Simulation summary

When Ir substituting for Pd (Ir_Pd) in Pd2In3 [P-3m1] (1-in-12 replacement) is calculated with PET-OMat-S (machine-learned potential), the substitutional energy is 0.72 eV.

We ran r²SCAN on In substituting for Ti (In_Ti) in a sheet of TiPtSe4 (1-in-6 replacement) and found that its calculated largest energy gap near the Fermi level is 0.739 eV and its calculated highest occupied to lowest unoccupied eigenvalue gap is 0.000 eV.

We ran DD-r2SCANH on GaAl5P6 [P-4m2] and found that its calculated largest energy gap near the Fermi level is 2.526 eV and its calculated highest occupied to lowest unoccupied eigenvalue gap is 2.526 eV.

We ran r²SCAN on Ta3NbP8 [P1] and found that its atomic volume is 16.0 Å^3/atom.

When TaPd5Zn4 [P4/mmm] is calculated with HSE06, the calculated VBM–CBM gap is 0.00 eV.

When the (100) facet of Sr2MnTeO6 [I4/m] (11.2 Å thin film) is calculated with HSE06 (remark: not the ground state), the max. atomic spin moment m_s is 3.428 μ_B.

When a neutral vacancy on the O sublattice (V_O) (site 2 of 4) in SrNb7O9 [P4/mmm] (34-site supercell) is calculated with r²SCAN, the near-Fermi-level density of states (DOS, window half-width ≈ 0.4 eV) is 0.298 states/eV per atom.

We ran TM on a neutral Li interstitial in RbKAgP [P21/m] (32-atom cell, from the pure elements) (remark: doubtful: it includes the strain energy of another functional's geometry) and found that its ΔE_f is 1.29 eV.

We ran optB86b-vdW on the (010) facet of SnGeBi2Se5 [Cm] (5.8 Å thin film) and found that its EA is 3.64 eV.

When the (110) facet of HfCu2 [I4/mmm] (6.9 Å thin film) is calculated with v2-sregTM, the near-Fermi-level density of states (DOS, window half-width ≈ 0.2 eV) is 0.505 states/eV per atom.

We ran r²SCAN on a neutral Ta-on-Ga antisite in GaTaO4 [Pnc2] (24-atom cell, from the pure elements) and found that its ΔE_f is -0.33 eV.

When Mn substituting for Ni (Mn_Ni) in Mg2Sc3Ni3 [P6_3/mcm] (1-in-12 replacement) is calculated with r²SCAN, the substitutional energy is 1.18 eV.

We ran HISS on the (100) facet of BaCaCdAs2 [Cmc2_1] (4.4 Å thin film) and found that its EA is 1.67 eV.

We ran r²SCAN on the (110) surface of Y3AuZn2 [P4/mmm] (7.5 Å film) and found that its mean NN distance is 3.019 Å, its film thickness t from the outermost nuclear positions is 5.065 Å and its minimum atomic pair distance r_min is 2.949 Å.

When SrBiAsO5 [P-1] is calculated with GGA-PBEsol, the calculated largest energy gap near the Fermi level is 3.251 eV and the calculated highest occupied to lowest unoccupied eigenvalue gap is 3.251 eV.

We ran HSE06 on the neutral H interstitial (H_i) in CaAu2 [Imma] (in the calcium-rich limit, using a cell of 24 atoms) (remark: doubtful: it includes the strain energy of another functional's geometry) and found that its ΔE_f is 0.43 eV.

We ran HSE06 on Lu substituting for La in SrLaAuIn [F-43m] (1 in 8) and found that its near-Fermi-level density of states (DOS, window half-width ≈ 0.4 eV) is 0.558 states/eV per atom.

When Hg substituting for In (next to 4 P) in In3Ga3P2As4 [P3m1] (1 in 9) is calculated with HSE06, the calculated largest energy gap near the Fermi level is 0.705 eV and the calculated highest occupied to lowest unoccupied eigenvalue gap is 0.000 eV.

We ran r²SCAN on Hf2ZrAuN [P4/mmm] and found that its transverse elastic wave velocity in the polycrystal is 2.635 km s⁻¹ and its elastic-constant Debye temperature T_D is 339.6 K.

When a neutral As vacancy (site 5 of 6) in Ga3Al5As8 [Pmm2] (64-atom cell) is calculated with r²SCAN, the avg. 1NN radial relaxation around the defect (+ outward, − inward) is -0.238 Å and the greatest distance moved by any host atom is 0.306 Å.

When the (110) facet of NaCaCoH6 [F-43m] (9.8 Å thin film) is calculated with HSE06, the EA is 2.14 eV.

We ran GGA-PBEsol on the (110) facet of YSc2Pd3 [P4/mmm] (9.4 Å thin film) and found that its near-Fermi-level density of states (DOS, window half-width ≈ 0.2 eV) is 0.610 states/eV per atom.

When Ta2WO6 [C2/m] is calculated with HSEsol, the calculated VBM–CBM gap is 0.00 eV.

We ran PBEsol+D3(BJ) on a sheet of BaBi2F12 [P-1] (2L) (remark: doubtful) and found that its reciprocal of the direction-averaged inverse hole effective mass is 7.227 m_0.

We ran HSE06@PBE on a sheet of Sb4Se3Te3 [Cm] (layer number N = 1) and found that its calculated VBM–CBM gap is 0.96 eV. In experiments on bulk Sb2Se1.5Te1.5 (alloy), the optical gap is 0.09 eV (optical properties).

We ran r²SCAN on N substituting for C (N_C) (site 4 of 5) in Ta3NbC4 [R-3m] (x_N = 12.5%) and found that its near-Fermi-level density of states (DOS, window half-width ≈ 0.4 eV) is 0.325 states/eV per atom.

When Ti3V3Pt2 [R32] is calculated with r²SCAN, the bulk elastic modulus is 202 GPa.

When CaZn4Al2 [I4/mmm] is calculated with MACE-MPA-0 (machine-learned potential), the G_VRH is 16.70 GPa, the aggregate Young's modulus Y (VRH) is 45.40 GPa, the C11 is 76.32 GPa, the C12 is 47.72 GPa, the C13 is 31.70 GPa and the C33 is 109.9 GPa.

We ran GGA-PBEsol on Na2TaNbSe3Te [Cm] and found that its heat of formation is -0.89 eV/atom.

We ran PBEsol+DMFT on Mn2CoB2 [Cmmm] and found that its highest long-lived on-site d-electron moment in the paramagnetic (PM) phase is 1.738 μ_B and its largest equal-time local magnetic moment of any d shell is 2.517 μ_B.

We ran LDA on the (101) facet of tetragonal rutile vanadium dioxide (11.9 Å thin film) and found that its calculated VBM–CBM gap is 0.00 eV. As measured, bulk VO2 (monoclinic M1, P21/c) has a band gap of 0.6 eV.

We ran AM05 on a neutral vacancy on the Si sublattice (V_Si) (site 10 of 13) in Ge2Si13C [Cm] (32-site supercell) (remark: doubtful: a label or description may not fit the structure that was computed) and found that its near-Fermi-level density of states (DOS, window half-width ≈ 0.4 eV) is 0.173 states/eV per atom.